In the lab, PtFe (tetraferroplatinum, P4/mmm) shows a density of 15.07 g/cm³.
Q: What does PBEsol give for PtFe [Pm-3m, No. 221] (remark: not the ground state)?
A: The ρ is 15.26 g/cm3, the mean NN distance is 2.608 Å, the a-axis lattice constant is 3.011 Å and the average of the 8 shortest interatomic distances from the Fe site is 2.608 Å.

Experimentally, PbAgLi2 (F-43m) has a = 6.678 Å (Li2EX series).
Q: What does PBE give for PbAgLi2 [F-43m, No. 216]?
A: The ρ is 7.140 g/cm3, the mean NN distance is 2.918 Å, the a-axis lattice constant is 6.739 Å and the average of the 8 shortest interatomic distances from the Pb site is 2.918 Å.